Calculated properties

formula; space group; functional; remark; result; expt.
Mg9Zn8Mn8O25; I4/mmm; HSE06; -; calculated Eg^dir 2.68 eV; -
InGaS3; P3c1; HSE06; -; calculated Eg^dir 2.02 eV; InGaS3 (P61): band gap 2.73 eV (imaging spectroscopic ellipsometry)
Li4ZnTeO6; C2; HSE06; -; "calculated Eg^dir 5.07 eV; density ρ 4.70 g/cm^3; formation energy with respect to competing phases -6 meV per atom"; -
KSrPaZrO6; P21; HSE06; -; "calculated Eg^dir 5.41 eV; calculated electronic band gap Eg with SOC included 5.11 eV"; -
In2SiO5; C2/c; HSE06; -; calculated Eg^dir 3.49 eV; -
nickel stannate; R-3; r2SCAN+U+rVV10; -; "calculated Eg^dir 2.43 eV; calculated electronic band gap Eg with SOC included 2.40 eV"; -
tin(II) iodide; P-3m1; HSE06+D3; -; "calculated Eg^dir 2.18 eV; calculated electronic band gap Eg with SOC included 1.98 eV; density ρ 5.33 g/cm^3; formation energy with respect to competing phases -193 meV per atom"; "SnI2 (C2/m): optical gap 2.57 eV (the direct exciton band, at 13 K, by polarised reflectivity, on a single crystal); SnI2 (layered 2H-PbI2 type (1T) monolayer, P-3m1): band gap 2.9 eV (monolayer, film, scanning tunnelling spectroscopy); SnI2 (monoclinic, C2/m): density 5.29 g/cm³ (293 K)"
FeGaAlSe4; I-4; HSE06; -; "calculated Eg^dir 2.82 eV; calculated electronic band gap Eg with SOC included 2.77 eV"; -
thallium perrhenate; Pbcn; HSE06; -; calculated Eg^dir 3.89 eV; -
cadmium gallate; Pnma; HSE06; -; "calculated Eg^dir 3.28 eV; density ρ 7.34 g/cm^3"; "CdGa2O4 (Fd-3m): band gap 3.5 eV (powder, diffuse reflectance); CdGa2O4 (spinel, Fd-3m): density 6.62 g/cm³ (X-ray density)"
K5Bi4InSe2S8; R-3m; r2SCAN+rVV10; -; calculated Eg^dir 1.69 eV; -
LiHg2InTe4; I-42m; HSE06; -; "calculated Eg^dir 1.20 eV; calculated electronic band gap Eg with SOC included 0.90 eV"; -
germanium dibromide; Pnma; HSE06; -; calculated Eg^dir 1.94 eV; -
LaAgTa2O7; Imma; HSE06; -; calculated Eg^dir 3.25 eV; -
gallium nitride; Pm-3n; HSE06; -; "calculated Eg^dir 2.80 eV; calculated electronic band gap Eg with SOC included 2.79 eV; density ρ 4.99 g/cm^3; formation energy with respect to competing phases 147 meV per atom"; "GaN (2H, P63mc): band gap 3.4 eV; GaN (wurtzite, P63mc): band gap 3.42 eV, density 6.15 g/cm³"
Ac2GaAlO6; P4/mmm; HSE06; -; "calculated Eg^dir 5.55 eV; calculated electronic band gap Eg with SOC included 5.40 eV"; -
LaPO4; P21/c; HSE06; -; "calculated Eg^dir 7.60 eV; density ρ 5.03 g/cm^3; formation energy with respect to competing phases -160 meV per atom"; optical gap 8.0 eV (host exciton creation energy near 10 K), density 5.08 g/cm³ (monazite, calculated from cell)
zinc-blende cadmium selenide; F-43m; HSE06+D3; -; "calculated Eg^dir 1.58 eV; calculated electronic band gap Eg with SOC included 1.45 eV; density ρ 5.73 g/cm^3; formation energy with respect to competing phases -348 meV per atom"; band gap 1.7 eV (sphalerite, 300 K, direct), band gap 1.71 eV (zinc blende), density 5.67 g/cm³ (zincblende)
ThHfO4; I41/a; HSE06; -; "calculated Eg^dir 6.65 eV; calculated electronic band gap Eg with SOC included 6.48 eV"; -
Sr2InMoO5N; Cmc21; HSE06; -; "calculated Eg^dir 3.16 eV; calculated electronic band gap Eg with SOC included 3.16 eV"; -
RbMo2O4; P-1; HSE06; -; calculated Eg^dir 0.75 eV; -
Mg10Ni5Sc4O21; C2/m; HSE06; -; "calculated Eg^dir 5.15 eV; formation energy with respect to competing phases 51 meV per atom"; -
CaPtSiO5; P212121; HSE06; -; calculated Eg^dir 2.77 eV; -
GeO2; Ia-3d; HSE06; -; calculated Eg^dir 4.88 eV; GeO2 (rutile, P42/mnm): band gap 4.68 eV
CuHgBe2AlTe5; C222; SCAN; -; "calculated Eg^dir 1.21 eV; calculated electronic band gap Eg with SOC included 1.02 eV"; -
Ba3SnO5; P4/mmm; HSE06; -; calculated Eg^dir 4.14 eV; -
Os5Ga2Si6; I4122; r2SCAN+rVV10; -; calculated Eg^dir 0.85 eV; -
silver aluminum telluride; I-42d; r2SCAN+rVV10; -; calculated Eg^dir 1.71 eV; band gap 2.27 eV (chalcopyrite, 300 K)
Bi4MgO9; P2/c; HSE06; -; "calculated Eg^dir 2.56 eV; calculated electronic band gap Eg with SOC included 2.39 eV"; -
ordered Mg0.5Zn1.5GaSbN4; P1; HSE06; -; calculated Eg^dir 1.99 eV; -
Tb6PtBr10; P-1; HSE06; 4f levels left out; "calculated Eg^dir 1.19 eV; calculated electronic band gap Eg with SOC included 1.02 eV"; -
InH2F5; P21/m; HSE06+D3; -; "calculated Eg^dir 7.16 eV; calculated electronic band gap Eg with SOC included 7.15 eV; density ρ 3.40 g/cm^3; formation energy with respect to competing phases 36 meV per atom"; -